Calculated properties

Cd<sub>2</sub>AsCl in P3m1, trigonal, -1.2% biaxial strain in the (0001) plane, indexed on the ordered cell
functional: DFT-PBE
calculated HOMO-LUMO energy gap ΔE<sub>HL</sub>: 0.000 eV

4H-GaSe
functional: PBE+D4
remark: doubtful: it includes the strain energy of another functional's geometry
ΔE<sub>f</sub>: -0.56 eV/atom
lab value: GaSe (phase not stated): formation enthalpy = -38.5 kcal/mol (298 K)

cubic perovskite BaNbO<sub>3</sub> in Pm-3m, cubic
functional: DFT-PBEsol
lattice constant a: 4.074 angstrom
crystallographic density D<sub>x</sub>: 6.834 g/cm³
average nearest-neighbor distance: 2.206 angstrom
mean nearest-neighbour (NN) distance of barium for a coordination number of 12: 2.881 angstrom
lab value: a = 4.085 Å (perovskite, first of two samples, powder diffraction)

AlGaZnO<sub>4</sub> in Imma, orthorhombic
functional: DFT-PBEsol
average volume per atom: 9.9 Å³ per atom

zinc-blende SnGe, (110) slab, 4.4 Å layer with hydrogen surface passivation
functional: AM05
ionisation energy: 4.82 eV

L10 NiCu in P4/mmm, tetragonal, (110) slab, 8.7 Å thick
functional: DFT-PBEsol
surface energy: 2.27 J m-2

3R-WS2 in R3m, sheet, 2 layers
functional: rev-vdW-DF2
remark: doubtful
conduction band minimum below the vacuum level: 4.09 eV

Al<sub>2</sub>SeS in P-6m2, hexagonal, neutral interstitial sulfur (S<sub>i</sub>), (0001) biaxial strain ε = +1.5% (indexed on the ordered crystal's axes), 32 atoms per cell
functional: PBE+D3(BJ)
largest host-atom relaxation distance: 0.677 angstrom

Fe<sub>2</sub>CoNi in Pmma, orthorhombic, (100) slab, 7.0 Å thick
functional: WC
magnetization M: 1.91 μB/atom

ferroelectric orthorhombic HfO<sub>2</sub>
functional: DFT-PBEsol
calculated VBM–CBM gap: 4.33 eV
lab value: HfO2 (phase not stated): band gap = 5.68 eV

In<sub>4</sub>SbPAs<sub>2</sub> in Pm, monoclinic
functional: RPBE
remark: doubtful: it includes the strain energy of another functional's geometry
mixing energy relative to In<sub>2</sub>PAs and In<sub>2</sub>SbAs in the R3m structure: 14.11 meV atom⁻¹

AlSb in I-4m2, tetragonal
functional: r²SCAN+D3(BJ)
average volume per atom: 29.0 Å³ per atom
lab value: AlSb (F-43m): volume = 28.86 Å³/atom (diffraction)